Within rVV10, 6H-PbI2 is found to have a volume per atom of 42.8 A^3/atom. In the lab, it shows a volume of 41.84 Å³/atom (diffraction). ordered Sn0.0625Ge0.0625Si0.875 (Amm2) was studied in GFN1-xTB (tight binding), where its volume per atom equals 22.6 A^3/atom. Within DFT (PBE), Li2GeTeO6 (R3) (+1% biaxial strain in the (0001) plane) is found to have a volume per atom of 9.9 A^3/atom. Within MACE-MPA-0 (machine-learned potential), PbHfO4 (P-4m2) is found to have a volume per atom of 12.2 A^3/atom. Within PET-MAD-S 1.6 (machine-learned potential), AlB3N2P2 (Amm2) is found to have a volume per atom of 10.1 A^3/atom. Within DFT (PBE), V2O5 (I4/mmm) is found to have a volume per atom of 15.5 A^3/atom. In the lab, V2O5 (Pmmn) shows a volume of 12.65 Å³/atom (diffraction). Within SevenNet-0 (machine-learned potential), AlScO3 (R32) (R3 order with 29% unlike pairs) is found to have a volume per atom of 10.3 A^3/atom. In experiments on AlScO3 (Pnma), the volume is 9.30 Å³/atom (283 K, diffraction). ordered Ge0.5Si0.5O2 (P321) was studied in rigid-ion Morse (force field), where its volume per atom equals 18.2 A^3/atom. InSbSe3 (R3m) (at 8 GPa) was studied in PET-OMAD-S (machine-learned potential), where its volume per atom equals 21.9 A^3/atom. Within PET-MAD-S 1.6 (machine-learned potential), Au2P3 (C2/m) (+0.8% uniaxial strain along [010]) is found to have a volume per atom of 19.2 A^3/atom. As measured, unstrained Au2P3 (C2/m) has a volume of 18.77 Å³/atom (diffraction). Within DFT (r2SCAN), ordered Hg0.5Zn0.5S (P3m1) is found to have a volume per atom of 22.7 A^3/atom. Within DFT (LDA), 1T-HfS2 (P-3m1) (+0.8% biaxial strain in the (0001) plane) is found to have a volume per atom of 21.0 A^3/atom.